Simulation summary

At the PET-MAD-S 1.6 (machine-learned potential) level, hexagonal TiWAlC (P6̄m2, no. 187) (P6̄m2-ordered, unlike-pair fraction 0%) shows a Voigt–Reuss–Hill shear modulus of 112.4 GPa, an E_VRH of 272.8 GPa, a highest Γ-point phonon frequency of the simulation cell of 633.6 cm⁻¹, a relative energy E_rel (reference: P3̄m1 ordering) of 6.007 meV per atom, a ν (Hill average) of 0.213 and a v_L (polycrystal) of 6.105 km/s.

According to CHGNet 0.3.0 (machine-learned potential), CsCl-type YAu has a Voigt–Reuss–Hill shear modulus of 7.59 GPa, an E_VRH of 22.04 GPa, a C11 of 90.30 GPa, a C12 of 70.13 GPa, a C44 of 6.26 GPa and a ν (Hill average) of 0.452.

At the PET-OMAD-S (machine-learned potential) level, tetragonal In₆AlP₅As₂ (I4mm, no. 107) shows a Voigt–Reuss–Hill shear modulus of 28.14 GPa, an E_VRH of 73.81 GPa, a C11 of 124.3 GPa, a C12 of 70.38 GPa, a C13 of 39.94 GPa and a C33 of 73.68 GPa.

According to SevenNet-0 (machine-learned potential), hexagonal Gd₂Au₂GaSb (P6̄m2, no. 187) has a Voigt–Reuss–Hill shear modulus of 18.62 GPa, an E_VRH of 51.46 GPa, a C11 of 148.2 GPa, a C12 of 107.3 GPa, a C13 of 60.81 GPa and a C33 of 55.92 GPa.

At the PET-OMat-S (machine-learned potential) level, tetragonal Ga₃B₂N₅ (I4̄m2, no. 119) shows a Voigt–Reuss–Hill shear modulus of 140.3 GPa, an E_VRH of 348.4 GPa, a C11 of 433.1 GPa, a C12 of 64.98 GPa, a C13 of 156.0 GPa and a C33 of 414.9 GPa.

At the PBEsol level, tetragonal Ba₈Sb₄OH₂ (I4/mmm, no. 139) shows a Voigt–Reuss–Hill shear modulus of 21.56 GPa, an E_VRH of 53.95 GPa, a C11 of 70.55 GPa, a C12 of 19.98 GPa and a C13 of 18.00 GPa.

At the GFN1-xTB (tight binding) level, Ga2PAs (P-4m2) (on the lattice of Al2PAs) shows a Voigt–Reuss–Hill shear modulus of 37.36 GPa, an E_VRH of 98.68 GPa, a C11 of 150.0 GPa, a C12 of 49.74 GPa, a C13 of 75.38 GPa and a C33 of 124.4 GPa.

At the PBEsol level, orthorhombic Sr₂HfTiO₆ (Amm2, no. 38) (starting from the Amm2 structure) shows a Voigt–Reuss–Hill shear modulus of 74.12 GPa, an E_VRH of 190.3 GPa, a ν (Hill average) of 0.284, a v_L (polycrystal) of 6.212 km/s and a polycrystalline transverse sound velocity of 3.414 km/s.

According to r2SCAN, rock-salt SnS has a Voigt–Reuss–Hill shear modulus of 33.46 GPa, an E_VRH of 84.38 GPa, a C11 of 144.1 GPa, a C12 of 16.23 GPa, a C44 of 21.01 GPa and a ν (Hill average) of 0.261. Experimentally, SnS (Pnma) has a shear modulus of 23.1 GPa (at room temperature, from the speeds of sound, on a sintered polycrystal), a Young's modulus of 39.6 GPa (ultrasonic pulse echo) and a Poisson's ratio of 0.37 (ultrasonic pulse echo).

According to PET-OMat-S (machine-learned potential), rhombohedral Al₆InN₇ (R3̄m, no. 166) has a Voigt–Reuss–Hill shear modulus of 165.2 GPa, an E_VRH of 404.9 GPa, a C11 of 518.2 GPa, a C12 of 158.1 GPa, a C13 of 78.01 GPa and a C33 of 546.7 GPa.

At the SevenNet-l3i5 (machine-learned potential) level, Ta5Ti2C6Si (R3m) shows a Voigt–Reuss–Hill shear modulus of 113.9 GPa, an E_VRH of 295.3 GPa, a C11 of 410.8 GPa, a C12 of 152.8 GPa, a C13 of 173.7 GPa and a C33 of 357.9 GPa.

At the PET-OMat-S (machine-learned potential) level, orthorhombic MnNiF₄ (Cmmm, no. 65) shows a Voigt–Reuss–Hill shear modulus of 34.60 GPa and an E_VRH of 92.45 GPa.

At the GFN1-xTB (tight binding) level, Pb6SeTe5 (P2/m) shows a Voigt–Reuss–Hill shear modulus of 48.90 GPa, an E_VRH of 125.5 GPa, a ν (Hill average) of 0.283, a v_L (polycrystal) of 4.182 km/s, a polycrystalline transverse sound velocity of 2.301 km/s and a Debye characteristic temperature from elastic data of 247.5 K.

According to MACE-MPA-0 (machine-learned potential), CeYIr6B4 (P6/mmm) has a Voigt–Reuss–Hill shear modulus of 118.9 GPa, an E_VRH of 307.3 GPa, a C11 of 435.1 GPa, a C12 of 144.5 GPa, a C13 of 191.3 GPa and a C33 of 313.4 GPa.

At the PET-OMat-S (machine-learned potential) level, cubic SrMnO₃ (Pm3̄m, no. 221) shows a Voigt–Reuss–Hill shear modulus of 88.36 GPa, an E_VRH of 213.6 GPa, a ν (Hill average) of 0.209, a v_L (polycrystal) of 6.652 km/s, a polycrystalline transverse sound velocity of 4.035 km/s and a Debye characteristic temperature from elastic data of 585.4 K.

According to GFN1-xTB (tight binding), zinc-blende Si₀.₅Ge₀.₅ (F4̄3m, no. 216) has a Voigt–Reuss–Hill shear modulus of 39.20 GPa, an E_VRH of 100.4 GPa and an energy per atom referenced to the P3m1 structure of 0.81 meV per atom.